Calculated properties

Rb2TiF6 [P-3m1] by HSEsol -> calculated smallest direct gap 6.946 eV
InAlO3 [R32, #155], fixed ScInO3 cell by DFT (PBEsol) -> calculated smallest direct gap 1.662 eV
AlGa2As3 [P3m1, #156] by HSE06@PBE -> calculated smallest direct gap 1.532 eV
gallium arsenide (GaAs) [P6_3mc, #186], fixed GaP cell by DFT (PBE) -> calculated smallest direct gap 0.900 eV; vs measured: unstrained GaAs (F-43m): band gap 1.4 eV (300 K)
aluminum arsenide (AlAs) [F-43m, #216], fixed AlP cell by GW (G0W0@PBE) -> calculated smallest direct gap 4.102 eV; vs measured: unstrained AlAs (zincblende, F-43m): smallest direct gap 3.03 eV (300 K, excitonic gap, high impurity content, photoluminescence)
ordered SnSe0.75S0.25 [Pm-3m, #221] by DFT (PBEsol) (remark: doubtful: the gap is so narrow that the bands may be crossed or inverted) -> calculated smallest direct gap 0.050 eV; vs measured: SnSe0.75S0.25 (alloy, Pnma): band gap 0.94 eV (300 K)
gallium phosphate (GaPO4) [I-4, #82], +1.2% [110] uniaxial strain by r2SCAN meta-GGA -> calculated smallest direct gap 5.759 eV; vs measured: unstrained GaPO4 (P3121): band gap 7.1 eV
ST12 carbon by GW (G0W0@PBE) -> calculated smallest direct gap 6.855 eV; vs measured: C (diamond): smallest direct gap 7.3 eV (E0' transition)